First-principles data

Task: estimate the DFT-HSE06 result for Cd3ZnSe4 in R3m.
Answer: volume 27.5 Å³ per atom

Task: estimate the DFT-HSE06 result for SiGeO4 in I-4.
Answer: volume 15.8 Å³ per atom

Q: What does r2SCAN+D3(BJ)-ATM give for C4H6N6O3 in C2/c (external pressure of 4 GPa)?
A: The volume is 8.0 Å³ per atom.
Measurements on C4H6N6O3 (C2/c) at ambient pressure find a volume of 9.76 Å³/atom (100 K, diffraction).

Q: What does DFT-PBEsol give for Ca4Bi2O in I4/mmm?
A: The volume is 25.9 Å³ per atom.